Computed values

Compound; Space group; Case; Functional; Remark; Result; measured
NaHf₂N₃; P-3m1; +1% isotropic strain within the (0001) plane; r2SCAN; -; volume 12.8 Å³ per atom; -
Ru3CuAl4; Pmmm; -; MACE-MPA-0 (machine-learned potential); -; volume 13.5 Å³ per atom; -
LiAgHgSiSe3Te; P1; -; r2SCAN; -; "volumetric mass density 5.584 g/cc; mean nearest-neighbour distance 2.442 Å; lattice parameter along the a axis 5.925 Å; lattice constant b 5.928 Å; lattice parameter c 7.265 Å; average distance from Ag to its 4 nearest neighbors 2.679 Å"; -
Rb₃Al₂GaBi₃H₃; R3; uniaxial strain ε = +1% along [1-100]; PBEsol; -; volume 27.4 Å³ per atom; -
Ca₃PCl₃; Cmmm; -; PBEsol; -; volume 25.4 Å³ per atom; Ca3PCl3 (Pm-3m): volume 26.22 Å³/atom (diffraction)
scheelite-type YVO4; I41/a; +2% uniaxial strain along [001]; TASK; -; computed minimum vertical band gap 3.550 eV; unstrained YVO4 (I41/amd): band gap 3.5 eV
In3Ga2P4As; Imm2; -; r²SCAN-L; -; computed minimum vertical band gap 0.759 eV; -
ordered CaCuSb₀.₅As₀.₅; P-6m2; -; LDA; -; DOS within ~0.2 eV of E_F 0.192 states/eV per atom; -
PtAg2Au; P4/mmm; -; EAM (force field); -; volume 16.1 Å³ per atom; -
Zr₂SiAsTe₂; P-4m2; +0.75% isotropic strain within the (001) plane; rVV10; -; volume 24.2 Å³ per atom; -
FrInTe₂; P6₃/mmc; -; r²SCAN+SOC; -; volume 38.8 Å³ per atom; -
Ni6InSb; P-6m2; -; PET-OMat-S (machine-learned potential); -; "Voigt–Reuss–Hill shear modulus 55.32 GPa; E_Hill 148.5 GPa; C11 234.9 GPa; C12 121.2 GPa; C13 104.6 GPa; C33 282.7 GPa"; -
In₄Se₃ (tetraindium triselenide); R-3m; -; PBEsol; -; DOS within ~0.2 eV of E_F 0.422 states/eV per atom; -
Ti₂PtS₄Se₂; P3m1; -; LDA; doubtful: it includes the strain energy of another functional's geometry; heat of formation -1.05 eV per atom; -
SbNO; Cc; -; r2SCAN; -; volume 20.2 Å³ per atom; -
HBiS₂; C2/m; -; rVV10; -; "directionally averaged hole effective mass (harmonic mean) 0.307 m_0; maximum zone-centre phonon frequency ω_max of the modelled cell 2509 cm^-1"; -
MoMn₂O₆; P-31m; -; PBEsol; doubtful; lowest Γ-point phonon frequency excluding acoustic modes (imaginary reported as negative) 240.4 cm^-1; -
MnBeZn₂O₄; I-42m; keeping the MgBeZn₂O₄ lattice; r2SCAN; -; largest local spin magnetic moment μ_spin 4.141 Bohr magnetons; -
WMoRu₃Rh₃; Amm2; -; HSE06; -; volume 13.7 Å³ per atom; -
Nb3FeRh2; P4/mmm; -; PET-OMat-S (machine-learned potential); -; "C44 63.83 GPa; Poisson's ratio ν_H in the Hill approximation 0.378; polycrystalline longitudinal elastic wave velocity v_l 5.353 km s⁻¹; polycrystalline transverse sound velocity 2.369 km s⁻¹; elastic-constant Debye temperature T_D 319.6 K"; -
K₂VBr₃F; Immm; keeping the K₂VCl₃F lattice; PBEsol+DMFT; -; "largest paramagnetic-state d-shell local moment at long times 2.961 Bohr magnetons; maximum equal-time d-shell moment 3.028 Bohr magnetons"; -
L12 ZrPt₃; -; -; PET-OMAD-S (machine-learned potential); without LO-TO splitting; ω_max(Γ) 170 cm^-1; -
CuSc₂O; R3m; +3% isotropic strain within the (0001) plane; HSE06; -; lowest Γ-point phonon frequency excluding acoustic modes (imaginary reported as negative) 142.4 cm^-1; -
HfGe₂ (hafnium digermanide); Cmcm; uniaxial strain ε = +2% along [001]; HSE06; -; volume 17.9 Å³ per atom; unstrained HfGe2 (Cmcm): volume 18.03 Å³/atom (diffraction)